How well do first-principles methods describe Ag2Pt(NH3)4(C2O4)2 (P21/c)?

Volume. Calculations give 9.969 Å³/atom with r²SCAN+D3(BJ), 10.31 Å³/atom with rVV10, 10.62 Å³/atom with HSE06+D3 and 9.82 Å³/atom with r²SCAN+rVV10. In the lab it is 10.39 Å³/atom (120 K, diffraction).